DFT results

We ran r2SCAN meta-GGA on Ba3Lu4O9 in R3, #146 (+1.5% uniaxial strain along [1-100]) and found that its lattice constant a is 6.058 Å, its lattice constant c is 24.81 Å, its density is 8.018 g/cm³, its mean distance to the nearest neighbour is 2.274 Å, its shortest distance from Ba to its first shell of neighbours is 2.692 Å and its longest distance from Ba to its first shell of neighbours is 2.769 Å. Experimentally, unstrained Ba3Lu4O9 (R3) has a = 6.03, c = 24.753 Å. We ran r2SCAN meta-GGA on Ba2ZnAgN in P4/mmm and found that its volume is 26.0 Å³/atom. When MgPtZn in Amm2, #38 is calculated with GGA-PBEsol, the lowest optical phonon at the zone centre (negative if imaginary) is 64.16 cm⁻¹, the electron-phonon coupling constant λ is 0.258 and the electrons' mean free path at 300 K is 16.84 nm. We ran MACE-MPA-0 (machine-learned potential) on Nb2RuAl3 in P63/mmc, #194 and found that its shear modulus (Hill average) is 70.76 GPa, its Young's modulus (Hill average) is 182.1 GPa, its elastic constant C11 is 229.0 GPa, its elastic constant C12 is 88.74 GPa, its elastic constant C13 is 102.2 GPa and its elastic constant C33 is 238.8 GPa.